First-principles data

r2SCAN run on CdBi₂O₆ (Pmn2₁) finished: volume = 14.3 Å^3/atom; vs observed: CdBi2O6 (P321): volume = 13.93 Å³/atom (diffraction)
PBEsol run on Cs₃VCr₂F₁₂ (Amm2) finished: volume = 17.1 Å^3/atom